rhombohedral Al2Se2Te (space group R-3m, No. 166) was studied in PBE+D3 (remark: without LO-TO splitting), where its top zone-centre optical mode equals 352 cm^-1.
Within DFT (PBE), rocksalt strontium telluride (space group Fm-3m, No. 225) (+1% uniaxial strain along [111]) (remark: without LO-TO splitting) is found to have a top zone-centre optical mode of 110 cm^-1.
orthorhombic Na2NiO2 (space group Immm, No. 71) (+3% uniaxial strain along [100]) was studied in DFT (PBEsol), where its a-axis lattice constant equals 2.916 angstrom, its b equals 4.558 angstrom, its length of lattice vector c equals 9.308 angstrom, its mass density equals 3.668 g/cc, its average nearest-neighbor distance equals 2.064 angstrom and its minimum first-shell coordination distance d_min of Ni equals 1.894 angstrom.
Within rev-vdW-DF2, Ge2Ga2Te5 (space group P-3m1) is found to have an a-axis lattice constant of 4.122 angstrom, a length of lattice vector c of 16.61 angstrom, a mass density of 6.268 g/cc and an average nearest-neighbor distance of 2.841 angstrom.
Within GW (G0W0@PBE), trigonal ordered Sc0.5Al0.5N (space group P3m1, No. 156) is found to have a calculated smallest direct gap of 4.463 eV.
Within rSCAN, orthorhombic Au2CuInSn4 (space group Pmn21, No. 31) is found to have a calculated Eg of 0.0 eV.
Within DFT (LDA), orthorhombic Co2AlNi (space group Pmmm, No. 47) is found to have a calculated Eg of 0.0 eV.
fcc titanium was studied in DFT (LDA), where its bulk modulus K equals 122 GPa. When Ti (hcp, P63/mmc) is measured, the bulk modulus is 107 GPa (polycrystal).
Within DFT (LDA), orthorhombic Ge5Si (space group Imm2, No. 44) (+0.75% biaxial strain in the (001) plane) is found to have a frequency of the lowest Γ-point optical mode (negative values denote imaginary frequencies) of 82.96 cm^-1.
orthorhombic PbMnCl6 (space group Pmma, No. 51) was studied in rVV10, where its atomic volume equals 27 Å3/atom.
Within DFT (PBEsol), rhombohedral InGaSe3 (space group R32, No. 155) is found to have an average DOS within approximately ±0.2 eV of the Fermi level of 0.129 states/eV per atom, a Voigt–Reuss–Hill shear modulus of 18.08 GPa, an isotropic Young's modulus in the Voigt–Reuss–Hill (VRH) scheme of 49.85 GPa, an elastic constant C11 of 106.1 GPa, an elastic constant C12 of 65.59 GPa and an elastic constant C13 of 43.73 GPa.
Y2TaNbO8 (space group C2) (+1.5% uniaxial strain along [001], other dimensions held) was studied in hybrid DFT (HSE06), where its calculated smallest direct gap equals 5.495 eV.
trigonal ordered In0.25Ga0.75S (space group P3m1, No. 156) was studied in HSE06@PBE, where its calculated Eg equals 2.1 eV.
sellaite (magnesium fluoride) (-3% uniaxial strain along [100]) was studied in SevenNet-0 (machine-learned potential) (remark: without LO-TO splitting), where its top zone-centre optical mode equals 476 cm^-1. Experimentally, unstrained MgF2 (rutile, P42/mnm) has a highest zone-centre phonon of 511.2 cm⁻¹ (single crystal, 300 K, Raman spectroscopy).
orthorhombic InAl2As2Sb (space group Imm2, No. 44) was studied in DFT (PBEsol), where its a-axis lattice constant equals 4.201 angstrom, its b equals 12.67 angstrom, its length of lattice vector c equals 5.940 angstrom, its mass density equals 4.625 g/cc, its average nearest-neighbor distance equals 2.523 angstrom and its minimum first-shell coordination distance d_min of As equals 2.463 angstrom.
RhCo (space group R-3m) was studied in DFT (r2SCAN) (remark: not the ground state), where its magnetic moment equals 1.4 μB/atom.
2H-Si0.5Ge0.5 was studied in PBE0@PBE, where its calculated Eg equals 1.6 eV. As measured, Si0.5Ge0.5 (alloy, amorphous) has an optical gap of 1.45 eV (film, hydrogenated a-Si,Ge:H, about 50 at.% Ge, glow discharge, Tauc plot).
Within PET-OMAD-S (machine-learned potential), InGa2SbAs2 (space group P3m1) is found to have a bulk modulus K of 54 GPa.
Within DFT (r2SCAN), cubic FePd (iron palladium) (space group Pm-3m, No. 221) (remark: not the ground state) is found to have an a-axis lattice constant of 3.040 angstrom, a mass density of 9.593 g/cc and an average nearest-neighbor distance of 2.633 angstrom.
Within PET-MAD-S 1.6 (machine-learned potential), hexagonal V6AlSiC4 (space group P-6m2, No. 187) is found to have a Voigt–Reuss–Hill shear modulus of 147.4 GPa, an isotropic Young's modulus in the Voigt–Reuss–Hill (VRH) scheme of 353.6 GPa, an elastic constant C11 of 379.6 GPa, an elastic constant C12 of 83.14 GPa, an elastic constant C13 of 116.4 GPa and an elastic constant C33 of 372.8 GPa.
Within DFT (PBE), delta-titanium nitride (remark: doubtful) is found to have an avg. Fermi velocity vF of 7.023 10⁵ m/s.
orthorhombic Dy2FeNi2B6 (space group Cmmm, No. 65) was studied in DFT (PBE), where its formation energy per atom equals -0.5 eV per atom.
Within DFT (PBE), HgTe (space group F-43m) (+1.5% shear strain between [110] and [001]) is found to have an E_strain of 0.449 meV/atom and a shear stress σs of 0.263 GPa.
Within DFT (PBEsol), Pt2AgCu5 (space group Cmmm) (+1.5% biaxial strain in the (010) plane, other dimensions held) is found to have an average nearest-neighbor distance of 2.607 angstrom, a minimum first-shell coordination distance d_min of Ag of 2.639 angstrom and a longest Ag bond length in the first coordination shell of 2.770 angstrom.
Within SevenNet-l3i5 (machine-learned potential), trigonal InGaAsBi (space group P3m1, No. 156) is found to have an elastic constant C44 of 12.41 GPa, a ν (Hill average) of 0.355, a vL (polycrystal) of 2.960 km s⁻¹, a vt (polycrystal) of 1.402 km s⁻¹ and an elastic Debye temperature θD of 148.0 K.
Within hybrid DFT (HSE06), In2AlB3N6 (space group P-6) is found to have a calculated Eg of 3.2 eV.
Within DFT (PBEsol), trigonal Na2CuBr3 (space group P-3m1, No. 164) (remark: without LO-TO splitting) is found to have a top zone-centre optical mode of 212 cm^-1.
monoclinic ordered W0.5Mo0.5PAs (space group Cm, No. 8) was studied in PET-MAD-S 1.6 (machine-learned potential), where its Voigt–Reuss–Hill shear modulus equals 105.5 GPa, its isotropic Young's modulus in the Voigt–Reuss–Hill (VRH) scheme equals 257.0 GPa, its ν (Hill average) equals 0.218, its vL (polycrystal) equals 5.875 km s⁻¹, its vt (polycrystal) equals 3.528 km s⁻¹ and its elastic Debye temperature θD equals 460.6 K.
hexagonal GaTe (gallium telluride) (space group P63mc, No. 186) was studied in rVV10, where its calculated Eg equals 0.0 eV. When GaTe (monoclinic layered, C2/m) is measured, the band gap is 1.66 eV (photoluminescence).
Within PW91, FeCuGaAl (space group P4mm) (at 8 GPa) is found to have a calculated Eg of 0.0 eV.
Within PET-MAD-S 1.6 (machine-learned potential), La2PdCuSb4 (space group P-4m2) (-3% biaxial strain in the (001) plane) is found to have an E_strain of 13.66 meV/atom and a direction-averaged in-plane stress σip (positive for tension) of -2.878 GPa.
Within DFT (PBEsol), monoclinic ordered YSc0.5In1.5N3 (space group C2, No. 5) (+0.8% uniaxial strain along [001]) is found to have an atomic volume of 13 Å3/atom.